DFT results

Ga₃InP₄ (Cm), under biaxial strain of +2.4% in the (100) plane by PBEsol -> computed lowest direct bandgap 0.800 eV
Cd₂BaP₂ (P3̄m1), under biaxial strain of +1.6% in the (0001) plane by PBEsol -> computed lowest direct bandgap 0.447 eV; vs experimental value: unstrained Cd2BaP2 (P-3m1): band gap = 1.46 eV (powder, photoluminescence)
NbTaO₅ (Pmc2₁), +1.5% [010] uniaxial strain, lateral dimensions fixed by HSE06@PBE -> computed lowest direct bandgap 4.563 eV
Zn₄S₂SeTe (P3m1) by HSE06 -> computed lowest direct bandgap 1.276 eV
BN (Fm-3m) by GW (G₀W₀@LDA) -> computed lowest direct bandgap 6.798 eV; vs experimental value: BN (hexagonal (h-BN), P63/mmc): smallest direct gap = 6.4 eV (film, 300 K, photocurrent spectroscopy)
TiSiC₂ (P3m1), at the lattice parameters of HfSiC₂ by PBE -> computed lowest direct bandgap 1.066 eV
rutile GeO₂, +1.12% shear, axes [110] and [001] by PBE -> computed lowest direct bandgap 1.660 eV; vs experimental value: unstrained GeO2 (rutile, P42/mnm): band gap = 4.68 eV
1T-SnSe₂, pressurized to 2 GPa by r2SCANh -> computed lowest direct bandgap 1.612 eV; vs experimental value: SnSe2 (CdI2 type (C6), P-3m1) at ambient pressure: smallest direct gap = 1.62 eV (direct transition, optical absorption)
BiSbI₆, 2D slab, uniaxial Δa/a0 = +2% at fixed transverse dimensions, with a the shortest lattice vector by LDA -> computed lowest direct bandgap 2.404 eV
Ti₂ZrSr₃O₉ (P3̄m1), under biaxial strain of -1.5% in the (112̄0) plane by PBEsol -> computed lowest direct bandgap 2.406 eV
wurtzite BeTe, uniaxially strained by +1.5% along [112̄0] by GW (G₀W₀@PBE) -> computed lowest direct bandgap 3.675 eV; vs experimental value: unstrained BeTe (zinc blende, F-43m): smallest direct gap = 4.1 eV (300 K, optical reflection)
Ruddlesden-Popper TiSr₂O₄ (I4/mmm) by GW (G₀W₀@PBE) -> computed lowest direct bandgap 4.014 eV